DFT results

compound, space group, case, functional, remark, highest optical phonon frequency at Γ [1/cm], lab value
2H-SnS2, P-3m1, -, PBEsol+D3, without LO-TO splitting, 338, "highest zone-centre phonon 339 cm⁻¹ (single crystal, room-temperature far-infrared reflectivity)"
Zn2SbI, No. 156, -, MACE-MPA-0+D3(BJ) (machine-learned potential), without LO-TO splitting, 212, -
cubic TaC, -, -, r²SCAN, without LO-TO splitting, 539, -
NbWTiC2, No. 160, -, PET-OMat-S (machine-learned potential), without LO-TO splitting, 618, -
AgHg2N, P4/mmm, -, GGA-PBEsol, without LO-TO splitting, 540, -
Sn2CSi, No. 115, -, GGA-PBEsol, without LO-TO splitting, 489, -
Al4Ni2CoCu, No. 47, -, PET-OMat-S (machine-learned potential), without LO-TO splitting, 359, -
GeSc2Se2Te2, I-4m2, -, PET-OMAD-S (machine-learned potential), without LO-TO splitting, 222, -
ordered W0.25Mo0.75N, No. 12, -, PET-OMat-S (machine-learned potential), without LO-TO splitting, 568, -
GaAlAsSb, P3m1, at 1 GPa, GGA-PBEsol, without LO-TO splitting, 331, -
Sc2Te3, -, "atomically thin sheet, uniaxial strain ε_xx = -1%, x ∥ shortest lattice vector", PET-MAD-S 1.6 (machine-learned potential), without LO-TO splitting, 253, -
MnPdAgIn, F-43m, -, MACE-MPA-0 (machine-learned potential), without LO-TO splitting, 154, -
ordered ZnSe0.5Te0.5, No. 156, -, GGA-PBE, without LO-TO splitting, 197, -
TiSrO3, No. 160, (11-20) plane strained biaxially by +1.5%, GGA-PBE, "doubtful: the cells may differ in a second way, such as a distortion that only some of them made, so their differences needn't come from the stated change; without LO-TO splitting", 548, "unstrained TiSrO3 (cubic perovskite, Pm-3m): highest zone-centre phonon 546.1 cm⁻¹ (single crystal, 300 K, FTIR reflectivity)"
CuCo, No. 221, -, SevenNet-0 (machine-learned potential), without LO-TO splitting, 239, -
ordered Ta0.5Nb0.5C, No. 166, -, GGA-PBEsol, without LO-TO splitting, 672, -